DFT results

compound & space group & system & theory & remark & result & experiment \\
\hline
MgGeF6 & R-3 & - & DFT (r2SCAN) & - & magnetic moment 0.00 Bohr magnetons per atom & - \\
In24 S36 Si11 V1 & #1 & - & r2SCAN+rVV10 & the magnetic order is undecided & largest local moment 0.94 Bohr magnetons; magnetisation μ_0M 0.01 T; energy by which FM order is favored over the best competing order 0.0 meV per magnetic atom & - \\
copper scandium gallium oxide (Cu8ScGa7O16) & #12 & (120) face & DFT (r2SCAN) & - & surface energy γ 0.83 J/m^2 & - \\
nickel silicide (Ni25Si9) & #147 & - & DFT (r2SCAN) & - & shear modulus μ 71 GPa; E-modulus 193 GPa & - \\
intermetallic Sc6Rh2Al & #71 & neutral vacancy on the Sc sublattice & DFT (r2SCAN) & - & total magnetic moment difference (cell with one vacancy minus perfect cell) 0.00 Bohr magnetons & - \\
intermetallic Pd7Au5 & #12 & - & DFT (r2SCAN) & - & atomic volume 16.0 Å^3/atom & - \\
barium magnesium telluride (BaMgTe2) & #62 & - & DFT (r2SCAN) & - & atomic volume 35.5 Å^3/atom & - \\
silver mercury aluminum telluride (AgHg2AlTe4) & #121 & (001) face & band alignment in G0W0 (on r2SCAN's bands) & - & E_vac − E_VBM (G0W0, lowest-energy surface) 5.71 eV; electron affinity from one-shot GW 4.71 eV & - \\
cerium silver arsenide (CeAgAs2) & #129 & - & r2SCAN+rVV10 & the magnetic order is undecided & largest local moment 0.76 Bohr magnetons; magnetisation μ_0M 0.10 T; absolute DOS spin polarization at E_F 87 % & CeAgAs2 (orthorhombic HfCuSi2 derivative, Pbcm): ordered moment = 1 μB (powder, for Ce, neutron diffraction); CeAgAs2 (orthorhombic ordered variant of HfCuSi2 type, Pbcm): saturation moment per atom = 0.3 μB (single crystal, in a saturating field, 2 K, isothermal magnetisation) \\
Hg6Cd & P4/mmm & - & r2SCAN+rVV10 & - & enthalpy of formation 0.04 eV/atom & - \\
Cs1 Hf2 O12 P3 & #167 & - & DFT (r2SCAN) & - & shear modulus μ 58 GPa; E-modulus 149 GPa & - \\
lead magnesium zinc oxide (PbMg7Zn56O64) & #8 & - & DFT (r2SCAN) & - & atomic volume 11.9 Å^3/atom & - \\